Calculated properties

We ran MACE-MPA-0 (machine-learned potential) on BaTiSe3 (No. 221) and found that its mean atomic volume is 26 A^3/atom. When Cd4Hg4Se7Te (Pmm2) is calculated with PET-OMat-S (machine-learned potential), the mean atomic volume is 31 A^3/atom. When HfTi2C2 (No. 156) (pressurized to 10 GPa) is calculated with r2SCAN, the mean atomic volume is 13 A^3/atom. When C12H24N2S2 (No. 2) (pressurized to 4.5 GPa) is calculated with r²SCAN+rVV10, the mean atomic volume is 7 A^3/atom. We ran r2SCAN on Sc2Sb2Se3Te3 (No. 6) (remark: doubtful: the cells may differ in a second way, such as a distortion that only some of them made, so their differences needn't come from the stated change) and found that its mean atomic volume is 30 A^3/atom. We ran CHGNet 0.3.0 (machine-learned potential) on reidite (ZrSiO4) ((110) biaxial strain, ε = +0.75%) and found that its mean atomic volume is 10 A^3/atom. Experiment gives unstrained ZrSiO4 (I41/a) a volume of 9.81 Å³/atom (diffraction). When NiPtAl2 (No. 123) is calculated with HSE06, the mean atomic volume is 13 A^3/atom. When Pb2FeNbO6 (No. 225) ([110] axis strained uniaxially by +1.6%) is calculated with PET-OMat-S (machine-learned potential) (remark: not the ground state), the mean atomic volume is 13 A^3/atom. We ran r2SCAN on Zr6AgSn (Pm-3) and found that its mean atomic volume is 22 A^3/atom. When CsSmO2 (No. 166) is calculated with MACE-MPA-0 (machine-learned potential), the mean atomic volume is 20 A^3/atom. In the lab, CsSmO2 (P63/mmc) shows a volume of 19.49 Å³/atom (diffraction). When Au2Si (No. 225) is calculated with r2SCAN, the mean atomic volume is 18 A^3/atom. We ran PET-OMAD-S (machine-learned potential) on Ba2InTe4 (P21/m) (+2% biaxial strain in the (001) plane) and found that its mean atomic volume is 37 A^3/atom. We ran r2SCAN on CoCrF6 (No. 148) and found that its mean atomic volume is 11 A^3/atom. We ran PBEsol on UV2 (No. 227) and found that its mean atomic volume is 16 A^3/atom. We ran PET-MAD-S 1.6 (machine-learned potential) on KTlAu2I4 (No. 23) and found that its mean atomic volume is 39 A^3/atom. We ran r2SCAN on NaLaHf2O6 (No. 123) and found that its mean atomic volume is 14 A^3/atom.